Calculated properties

CdTe was studied in PBE+D3, where its volume per atom equals 35 Å³ per atom. In the lab, it shows a volume of 34.01 Å³/atom (diffraction). Within revPBE, C11b MoSi2 is found to have a volume per atom of 14 Å³ per atom. Experimentally, it has a volume of 13.42 Å³/atom (diffraction). Rb3Ta2AsS11 (space group Cc) was studied in PBEsol, where its volume per atom equals 26 Å³ per atom. As measured, it has a volume of 25.67 Å³/atom (100 K, diffraction). Within revPBE, InCl3 (space group C2/m) (remark: it relaxed far from the starting structure) is found to have a volume per atom of 39 Å³ per atom. GdAgGe (space group P-62m) was studied in r²SCAN+D3, where its volume per atom equals 21 Å³ per atom. As measured, it has a volume of 20.92 Å³/atom (diffraction). B2 PtSc was studied in revPBE, where its volume per atom equals 18 Å³ per atom. As measured, it has a volume of 17.48 Å³/atom (diffraction). ErAu (space group Pm-3m) was studied in MACE-MPA-0 (a learned potential that was trained on PBE), at its own relaxed structure and not DFT's, where its volume per atom equals 23 Å³ per atom. In the lab, it shows a volume of 21.94 Å³/atom (diffraction). chalcopyrite AlCuSe2 was studied in B3LYP, where its volume per atom equals 23 Å³ per atom. As measured, it has a volume of 21.54 Å³/atom (diffraction). monoclinic CrP4 (space group C2/c) was studied in PBEsol, where its volume per atom equals 14 Å³ per atom. hambergite (BBe2HO4) was studied in PBEsol, where its volume per atom equals 8 Å³ per atom. Experimentally, BBe2HO4 (Pbca) has a volume of 8.25 Å³/atom (diffraction). orthorhombic Cr2O4Si (space group Fddd) was studied in BLYP, where its volume per atom equals 12 Å³ per atom. Experiment gives it a volume of 10.89 Å³/atom (diffraction). B4C (space group Cm) was studied in SCAN, where its volume per atom equals 7 Å³ per atom. Within rev-vdW-DF2, orthorhombic CdGeLi2S4 (space group Pmn21) is found to have a volume per atom of 21 Å³ per atom. In experiments on it, the volume is 21.10 Å³/atom (296 K, diffraction). Within r²SCAN+D4, ZnSnSb2 (space group I-42d) is found to have a volume per atom of 31 Å³ per atom. Within PET-OMATPES (a learned potential that was trained on r²SCAN), at its own relaxed structure and not DFT's, monoclinic MgO4W is found to have a volume per atom of 11 Å³ per atom. Measurements on it find a volume of 11.00 Å³/atom (diffraction). perovskite NaO3Os was studied in PBEsol, where its volume per atom equals 11 Å³ per atom. Within optB88-vdW, tetragonal BaCuFTe (space group P4/nmm) is found to have a volume per atom of 23 Å³ per atom. tetragonal Hf3Si2 (space group P4/mbm) was studied in revPBE+D3, where its volume per atom equals 17 Å³ per atom. rhombohedral N4Th3 (space group R-3m) was studied in OFR2, where its volume per atom equals 17 Å³ per atom. In the lab, N4Th3 (R-3m) shows a volume of 16.96 Å³/atom (diffraction). Within optB86b-vdW, L12 Rh3Sc is found to have a volume per atom of 15 Å³ per atom. When it is measured, the volume is 14.83 Å³/atom (diffraction). Within PBE0, InSb is found to have a volume per atom of 35 Å³ per atom. As measured, InSb (F-43m) has a volume of 33.85 Å³/atom (diffraction). orthorhombic BiErO9W2 (space group Pnma) was studied in LDA, where its volume per atom equals 13 Å³ per atom. As measured, BiErO9W2 (Pnma) has a volume of 13.79 Å³/atom (293 K, diffraction). calcite-type GaBO3 (space group R-3c) was studied in r²SCAN+D4, where its volume per atom equals 8 Å³ per atom. Measurements on it find a volume of 8.53 Å³/atom (100 K, diffraction). alpha-Ti was studied in rVV10, where its volume per atom equals 17 Å³ per atom. As measured, it has a volume of 17.66 Å³/atom (diffraction).